We ran PET-OMat-S (machine-learned potential) on the tantalum molybdenum chromium nitride Ta2Mo3CrN6 (space group No. 12) and found that its bulk modulus is 326 GPa. We ran r²SCAN on a substitutional tungsten impurity at the platinum site in L12 VPt3 (1-in-24 replacement) and found that its lattice constant a is 3.900 Å, its mean distance from the doped site to its 12 nearest neighbours is 2.735 Å and its change in volume per atom is 0.097 %. When a 2D slab of boron monoselenide (space group No. 42) (thickness of 3 layers) is calculated with HSE06+D3 (remark: doubtful), the mean electron mass is 0.30 electron masses. We ran r²SCAN on In3GaPAs3 (space group No. 8) and found that its theoretical band gap is 0.19 eV. When neutral antisite cobalt on the iridium sublattice in intermetallic W2IrCo (space group No. 123) (32-atom supercell, elemental reference states) is calculated with SOGGA11 (remark: doubtful: it includes the strain energy of another functional's geometry), the defect formation energy is 0.66 eV. We ran r2SCAN+rVV10 on a (100) slab of PdGeBi (space group No. 12) (8.8 Å thick film) and found that its density of states within about 0.2 eV of the Fermi level is 0.357 states/eV per atom. We ran WC on a (110) slab of intermetallic MgSc2Co (space group No. 123) (8.8 Å thick film) (remark: doubtful: it includes the strain energy of another functional's geometry) and found that its surface energy is 1.33 J/m². When a (001) film of Pd2Au4In3 (about 8 Å thick (on the ordered crystal's own axes)) is calculated with sX-LDA, the theoretical band gap is 0.00 eV. When the cobalt germanide Co3Ge4 (space group No. 12) is calculated with GGA-PBEsol, the density of states within about 0.4 eV of the Fermi level is 0.828 states/eV per atom. When Fe2P (space group Pnma) is calculated with GGA-PBEsol, the density of states within about 0.4 eV of the Fermi level is 1.013 states/eV per atom, the spin polarisation near the Fermi level is -1.88 % and the largest spin moment on one atom is 1.386 μB. Measurements on Fe2P (P-62m) find an ordered moment of 0.92 μB (single crystal, for Fe, 77 K, polarized neutron diffraction at liquid-nitrogen temperature). We ran GGA-PBEsol on a (110) slab of intermetallic MgRhPdZn (space group No. 216) (8.6 Å thick film) and found that its work function is 4.41 eV. When the neutral zirconium vacancy in intermetallic Zr2AgAl2 (space group No. 127) (40-atom supercell, elemental reference states) is calculated with optB88-vdW (remark: doubtful: it includes the strain energy of another functional's geometry), the defect formation energy is 2.73 eV.